Computed values

- AlN, -0.5% uniaxial strain along [1-100]: PET-OMAD-S (machine-learned potential) average volume per atom 10.4 Å^3/atom [observed: unstrained AlN (P63mc): volume 10.43 Å³/atom (diffraction)]
- HfS<sub>2</sub>Se<sub>2</sub>Sn (P2/m, monoclinic): rev-vdW-DF2 E<sub>f</sub> -0.91 eV per atom
- OV (I4/mmm, tetragonal), +5.4% shear strain between [110] and [001]: GGA-PBE average nearest-neighbor distance ⟨d<sub>NN</sub>⟩ 2.136 Å, shortest V–neighbor distance in the first coordination shell 2.136 Å, largest V–ligand distance in the first coordination shell 2.147 Å
- MgO<sub>2</sub>Zn (P3m1, trigonal), P3m1 order with 33% unlike pairs: GGA-PBEsol energy relative to the P3m1 ordering with 17% unlike pairs -2.435 meV/atom
- ScPb2PSe6 (Fm-3m): GGA-PBEsol volumetric mass density 6.573 g/cm3, average nearest-neighbor distance ⟨d<sub>NN</sub>⟩ 2.634 Å, unit-cell edge length a 9.914 Å, mean Se-site bond distance (CN = 2) 2.478 Å
- Ge<sub>2</sub>O<sub>8</sub>SiSn (C2/m, monoclinic), -1.5% biaxial strain in the (001) plane: GGA-PBEsol computed direct band gap 2.494 eV
- InN (F-43m): rSCAN average volume per atom 15.6 Å^3/atom [observed: InN (P63mc): volume 15.39 Å³/atom (diffraction)]
- O<sub>3</sub>SbSc (R3m, rhombohedral): GGA-PBEsol average volume per atom 14.5 Å^3/atom
- CaO<sub>6</sub>PbTi<sub>2</sub> (P4/mmm, tetragonal): GGA-PBEsol average volume per atom 11.7 Å^3/atom
- O<sub>2</sub>Ti-II (Pbcn, orthorhombic): GGA-PBEsol (remark: doubtful) CBM effective mass 1.98 m0 [observed: O2Ti (anatase, I41/amd): electron mass 1 m_e (approximate)]
- BiTlCo2O6 (P4mm): PBE+U average volume per atom 13.5 Å^3/atom
- CuAl3 (Pm-3m): GGA-PBEsol average volume per atom 14.8 Å^3/atom
- AlGaGe<sub>2</sub>Li<sub>2</sub> (R3m, rhombohedral): GGA-PBE (remark: without LO-TO splitting) highest optical phonon frequency at Γ 360 1/cm
- Co<sub>3</sub>Fe<sub>3</sub>Ga<sub>2</sub>Ni<sub>2</sub> (P4mm, tetragonal): RPBE density of states within about 0.2 eV of the Fermi energy 0.720 states/eV per atom, DOS spin polarization near E<sub>F</sub> -44.55 %, maximum local spin moment 2.923 Bohr magnetons
- InGaSe2 (R3m), on the lattice of InGaS2: HSE06@PBE computed direct band gap 1.554 eV
- CrSi2-type Ge<sub>2</sub>Ta, -1.5% uniaxial strain along [0001]: GGA-PBEsol average volume per atom 15.7 Å^3/atom [observed: unstrained Ge2Ta (P6222): volume 15.79 Å³/atom (diffraction)]